{"formula": "(NH4)4KMgZn6In2F21", "sg": "No. 1", "xc": "r2SCAN meta-GGA", "atomic volume [A^3/atom]": 9.4}
{"formula": "LaPt2Si2", "sg": "No. 129", "xc": "r2SCAN meta-GGA", "shear modulus [GPa]": 57, "Young's modulus [GPa]": 151}
{"formula": "Li2SrRuSi", "sg": "P4/nmm", "case": "(001) surface", "xc": "learned potential, on a structure that it relaxed and DFT didn't", "ΔE_H* (MLFF energy and relaxation, not DFT-relaxed) [eV]": -0.66}
{"formula": "InTi2OTe2", "sg": "P4/mmm", "xc": "r2SCAN meta-GGA", "shear modulus [GPa]": 21, "Young's modulus [GPa]": 55}
{"formula": "Co3Ge5Sb2O20", "sg": "No. 35", "xc": "r2SCAN+U", "heat of formation [eV per atom]": -1.60}
{"formula": "Na3PbNb4O12", "sg": "No. 204", "xc": "r2SCAN meta-GGA", "incompressibility [GPa]": 144}
{"formula": "K2TiN2", "sg": "No. 72", "xc": "r2SCAN meta-GGA", "shear modulus [GPa]": 20, "Young's modulus [GPa]": 53}
{"formula": "CuNbO3", "sg": "No. 12", "xc": "r2SCAN meta-GGA", "heat of formation [eV per atom]": -2.15}
{"formula": "LiCaMg3N3", "sg": "No. 160", "xc": "r2SCAN+rVV10", "atomic volume [A^3/atom]": 11.9}
{"formula": "Ca6Y4CoNi15GaSi3", "sg": "No. 2", "xc": "r2SCAN meta-GGA", "remark": "the magnetic order is undecided", "largest site-resolved magnetic moment [μ_B]": 1.45, "spontaneous magnetization [T]": 0.00, "magnitude of the spin polarisation of the Fermi-level density of states [%]": 0.00, "energy gain of the FM state over the most stable alternative spin configuration [meV per magnetic atom]": -3}
{"formula": "cubic caesium silver antimony bromide", "xc": "r2SCAN+rVV10", "net magnetic moment μ [μB/atom]": 0.00}
{"formula": "ordered MoSe0.5S1.5", "sg": "No. 62", "xc": "HSE06 hybrid DFT", "computed band gap [eV]": 1.55, "measured": "MoSe0.5S1.5 (alloy, P63/mmc): optical gap = 1.79 eV (1 layer, photoluminescence)"}
{"formula": "Zn3Be8GaTe12", "sg": "No. 1", "xc": "r2SCANh", "computed fundamental gap including spin–orbit effects [eV]": 1.12, "energy relative to competing phases [meV per atom]": 62}
{"formula": "Y11AgNb3ReO28 (011)", "sg": "No. 1", "xc": "r2SCAN meta-GGA", "E_surf [J/m2]": 0.86}
{"formula": "Nb3S2", "sg": "No. 139", "xc": "r2SCAN+D4", "net magnetic moment μ [μB/atom]": 0.00}
{"formula": "NiAuBi3", "sg": "No. 11", "xc": "r2SCAN+rVV10", "crystal density [g/cc]": 12.01, "energy relative to competing phases [meV per atom]": 14, "E_coh [eV per atom]": 3.26, "DOS at the Fermi level [per eV per atom]": 0.42}